Computed values

NiSeTe [P2₁3] | LDA+U | cell volume per atom: 17.6 Å³/atom
BiSbTe₂O₇ [C2/m] | DFT-r2SCAN | cell volume per atom: 16.7 Å³/atom
PdSn [Pnma] | DFT (LDA) | cell volume per atom: 18.7 Å³/atom; vs expt.: volume 18.74 Å³/atom (diffraction)
BaAgPO₄ [P-42₁m] | OFR2 | cell volume per atom: 18.0 Å³/atom
Au₄Ga [I-42m] | DFT-r2SCAN | cell volume per atom: 18.9 Å³/atom
Sc₄Pt₃In [R-3m] | DFT-PBEsol | cell volume per atom: 18.3 Å³/atom
MgZrIn [P4/nmm] | DFT (LDA) | cell volume per atom: 21.3 Å³/atom
Ti₂CoN₂ [I4/mmm] | DFT-r2SCAN | cell volume per atom: 10.0 Å³/atom
C₇H₁₀O₅ [P1], under 2 GPa | r2SCAN+D3(BJ) | cell volume per atom: 7.5 Å³/atom; vs expt.: C7H10O5 (P1) at ambient pressure: volume 8.71 Å³/atom (100 K, diffraction)
L21 TiCo₂Al, uniaxial [001] strain of +2% | DFT (LDA) (remark: doubtful) | cell volume per atom: 11.5 Å³/atom
Sb4S3Te3 [Cm] | rev-vdW-DF2 | cell volume per atom: 28.4 Å³/atom
FeAu [R-3m], spins alternating (11-20) planes | DFT-PBEsol | cell volume per atom: 14.6 Å³/atom
Ga₅H₉ [I4mm], under 2 GPa | rev-vdW-DF2 | cell volume per atom: 13.7 Å³/atom
Ta₈Mo [I4/mmm] | DFT-PBEsol | cell volume per atom: 17.4 Å³/atom
D1a WNi₄ | HSE12s | cell volume per atom: 11.2 Å³/atom; vs expt.: volume 11.67 Å³/atom (diffraction)
InMoN₂ [R-3m] | mBEEF | cell volume per atom: 13.3 Å³/atom
MnCoB₂ [Pmc2₁], under 6 GPa | DFT-PBEsol | cell volume per atom: 7.7 Å³/atom
Mg₃InSn₄ [Pmmm] | BEEF-vdW | cell volume per atom: 25.6 Å³/atom
W₃Sn [Pm-3n] | DFT-HSE06 | cell volume per atom: 16.6 Å³/atom
ScWF6 [Fm-3m] | DFT-r2SCAN | cell volume per atom: 16.7 Å³/atom
BaAgCl6 [C2/m] | DFT-r2SCAN | cell volume per atom: 26.1 Å³/atom
Cd₃Hg₂S₃Te₂ [I-4m2], uniaxial [001] strain of +1.2% | SevenNet-0 (machine-learned potential) | cell volume per atom: 30.3 Å³/atom
Co₂N [Pnnm] | DFT-PBEsol | cell volume per atom: 8.8 Å³/atom; vs expt.: volume 9.52 Å³/atom (diffraction)
TiPt₂Al [P4/mmm] | optB88-vdW | cell volume per atom: 15.1 Å³/atom
AlGaPbBr₆ [R3], uniaxial [11-20] strain of +1% | rev-vdW-DF2 | cell volume per atom: 33.5 Å³/atom
SrZrO₃ [Pnma], uniaxial [100] strain of +2.4% | CAM-B3LYP | cell volume per atom: 14.0 Å³/atom; vs expt.: unstrained SrZrO3 (Pnma): volume 13.79 Å³/atom (diffraction)
Zr₂Br₅Cl [Amm2] | vdW-DF3-opt2 | cell volume per atom: 29.4 Å³/atom
Zr6CN4O [C2], +1.5% biaxial strain in the (001) plane | DFT-HSE06 | cell volume per atom: 12.3 Å³/atom
MgCdS₂ [P4/mmm], under 3 GPa | BLYP | cell volume per atom: 19.7 Å³/atom
AgCu₂In₅ [Cm] | DFT-HSE06 | cell volume per atom: 20.9 Å³/atom
Ti₆Mn₅Al [Immm] | DFT-PBEsol | cell volume per atom: 13.1 Å³/atom
In₂Al₄As₅Sb [P3m1], (0001) biaxial strain, ε = -0.5% | DFT-r2SCAN | cell volume per atom: 25.5 Å³/atom